Calculated properties

MACE-MPA-0+D3(BJ) (machine-learned potential) gives Hf2Zr2S7Se (space group P3m1) an isotropic shear modulus μ (Hill approximation) of 23.99 GPa, an E_Hill of 60.68 GPa, an elastic stiffness constant C11 of 147.6 GPa, an elastic stiffness constant C12 of 30.13 GPa, an elastic stiffness constant C13 of 12.00 GPa and an elastic stiffness constant C33 of 46.88 GPa. MACE-MPA-0 (machine-learned potential) gives potassium telluride (K2Te5) (space group C2/m) an isotropic shear modulus μ (Hill approximation) of 4.00 GPa, an E_Hill of 10.81 GPa, a VRH Poisson's ratio of 0.352, a polycrystalline longitudinal sound velocity of 2.005 km s⁻¹, a speed of sound (shear waves, polycrystal) of 0.959 km s⁻¹ and a Debye temperature (elastic) of 94.61 K. PET-OMat-S (machine-learned potential) predicts that intermetallic CaPdAl4 (space group Cmcm) has an isotropic shear modulus μ (Hill approximation) of 36.49 GPa, an E_Hill of 93.74 GPa, a VRH Poisson's ratio of 0.284, a polycrystalline longitudinal sound velocity of 5.716 km s⁻¹, a speed of sound (shear waves, polycrystal) of 3.138 km s⁻¹ and a Debye temperature (elastic) of 390.3 K. DFT (PBEsol) predicts that magnesium silicon nitride (space group Cm) has an isotropic shear modulus μ (Hill approximation) of 95.14 GPa, an E_Hill of 242.3 GPa, a VRH Poisson's ratio of 0.273, a polycrystalline longitudinal sound velocity of 9.876 km s⁻¹ and a speed of sound (shear waves, polycrystal) of 5.517 km s⁻¹. Experimentally, MgSiN2 (Pna21) has a shear modulus of 113 GPa (powder), a Young's modulus of 281 GPa (ceramic), a Poisson's ratio of 0.246 (powder), a longitudinal speed of sound of 10.33 km/s (polycrystal) and a transverse speed of sound of 5.99 km/s (polycrystal).